{"compound": "Au₂PSe₄", "space_group": "I4̄2m", "system": "in the Cu₂PSe₄ lattice", "method": "r2SCAN+rVV10+SOC", "density of states within about 0.2 eV of the Fermi energy [states/eV per atom]": 0.597}
{"compound": "CuMoFr₂I₆", "space_group": "Fm3̄m", "method": "hybrid DFT (HSE06)", "remark": "not the ground state", "computed bandgap [eV]": 1.4}
{"compound": "Pt₂TaS₃Se₃", "space_group": "P3m1", "system": "-0.8% [11̄00] uniaxial strain", "method": "r2SCAN+rVV10", "computed bandgap [eV]": 0.0}
{"compound": "CuAu2", "space_group": "C2/m", "system": "on the lattice of PdAu2", "method": "r2SCAN+SOC", "density of states within about 0.2 eV of the Fermi energy [states/eV per atom]": 0.291}
{"compound": "AuRh₂Zr", "space_group": "P4/mmm", "method": "DFT (r2SCAN)", "density of states within about 0.2 eV of the Fermi energy [states/eV per atom]": 0.799, "Fermi-surface average of vF [10⁵ m/s]": 3.260}
{"compound": "alpha-boron", "system": "-0.75% [112̄0] uniaxial strain", "measured": "B (amorphous): smallest direct gap 2.08 eV (298 K, onset of direct absorption, tentative assignment, 0.37 um film, optical absorption)", "method": "hybrid DFT (HSE06)", "computed lowest direct band-gap energy E_dir [eV]": 2.483}
{"compound": "AuHgBa₂As₂", "space_group": "P6̄m2", "method": "OFR2", "formation energy [eV/atom]": -0.9}
{"compound": "Ag₃Cu₂", "space_group": "Immm", "method": "EAM (force field)", "bulk elastic modulus [GPa]": 118}
{"compound": "CaLa2CoNi", "space_group": "Pm", "method": "OFR2", "computed bandgap [eV]": 0.0}
{"compound": "Ga₅InAs₆", "space_group": "P31m", "system": "-1.5% [112̄0] uniaxial strain", "method": "hybrid DFT (HSE06)", "computed bandgap [eV]": 1.0}
{"compound": "InEr₃C", "space_group": "Pm3̄m", "system": "in the Er₃InO lattice", "method": "DFT (r2SCAN)", "magnetic moment per atom [μB/atom]": 1.8}
{"compound": "Ba2LaTaSe6", "space_group": "R-3", "method": "hybrid DFT (HSE06)", "elastic stiffness constant C13 [GPa]": 32.17, "elastic stiffness constant C33 [GPa]": 63.62, "elastic stiffness constant C44 [GPa]": 12.20, "Poisson's ratio νH in the Hill approximation": 0.389, "longitudinal sound speed in the polycrystalline material [km s⁻¹]": 3.386, "polycrystalline transverse sound velocity [km s⁻¹]": 1.443}
{"compound": "K2VBr3F", "space_group": "Immm", "system": "on the lattice of K2VCl3F", "method": "DFT (PBEsol)", "magnetic moment per atom [μB/atom]": 0.4}
{"compound": "MgS", "space_group": "P3m1", "measured": "MgS (rock salt, Fm-3m): static permittivity 11", "method": "DFT (r2SCAN)", "static k value": 6}
{"compound": "MgCdCaSi₂", "space_group": "I4̄m2", "method": "hybrid DFT (HSE06)", "V/N [Å3/atom]": 21}
{"compound": "CaGaN", "space_group": "P4/mmm", "method": "DFT (PBEsol)", "formation energy [eV/atom]": -0.5}
{"compound": "Föppl-structure lithium peroxide", "system": "ε_biax = +0.8% in the (101̄0) plane", "measured": "unstrained LiO (hexagonal, P63/mmc): density 2.31 g/cm³ (298 K); unstrained LiO (P63/mmc): a = 3.183, c = 7.726 Å (diffraction)", "method": "DFT (r2SCAN)", "unit-cell parameter c [Å]": 7.641, "density [g cm⁻³]": 2.379, "average nearest-neighbor distance [Å]": 1.785, "shortest center-to-vertex distance in the Li coordination polyhedron [Å]": 1.950, "maximum first-shell bond length around lithium [Å]": 2.136, "out-of-plane strain ε⊥ for the (101̄0) orientation [%]": -0.390}
{"compound": "SnWNbP", "space_group": "Imm2", "method": "PBEsol+DMFT", "computed bandgap [eV]": 0.0}
{"compound": "Zn₃BeSeTe₃", "space_group": "Amm2", "method": "DFT (PBEsol)", "formation energy [eV/atom]": -0.4}
{"compound": "InGaAl4N4P2", "space_group": "Cm", "method": "MS2", "remark": "doubtful: it includes the strain energy of another functional's geometry", "ΔE_mix vs. P3m1 InAl₂N₂P and P3m1 GaAl₂N₂P [meV atom⁻¹]": -2.182}
{"compound": "C49 hafnium digermanide", "method": "DFT-LDA", "density of states within about 0.2 eV of the Fermi energy [states/eV per atom]": 0.267}
{"compound": "Sr2Pt3Ge", "space_group": "R-3m", "method": "DFT (PBEsol)", "formation energy [eV/atom]": -0.8}
{"compound": "Nb", "space_group": "Fddd", "system": "at 3 GPa", "measured": "Nb (phase not stated) at ambient pressure: band gap 0 eV (a metal, no gap)", "method": "hybrid DFT (HSE06)", "computed bandgap [eV]": 0.0}
{"compound": "NbMoS3Se", "space_group": "P3m1", "system": "+0.75% uniaxial strain along [11-20]", "method": "HSEsol", "computed bandgap [eV]": 0.0}
{"compound": "calcite lutetium borate", "space_group": "R3̄c", "method": "hybrid DFT (HSE06)", "computed bandgap [eV]": 6.9}
{"compound": "Pd₂YCa", "space_group": "P4/mmm", "method": "DFT (r2SCAN)", "V/N [Å3/atom]": 22}
{"compound": "CuPtCo", "space_group": "Imm2", "method": "EAM (force field)", "bulk elastic modulus [GPa]": 186}
{"compound": "InGa4AsP4", "space_group": "R3m", "method": "DFT (PBEsol)", "V/N [Å3/atom]": 22}
{"compound": "InPdRuCd", "space_group": "F4̄3m", "method": "AM05", "minimum optical phonon frequency ω_min at the Γ point (imaginary modes negative) [cm-1]": 146.0}
{"compound": "Ge₁₃C", "space_group": "I4̄m2", "method": "DFT (r2SCAN)", "V/N [Å3/atom]": 21}
{"compound": "L11 PdPt", "method": "HISS", "computed bandgap [eV]": 0.0}
{"compound": "Al₄CuRh₃", "space_group": "P4/mmm", "method": "hybrid DFT (HSE06)", "V/N [Å3/atom]": 13}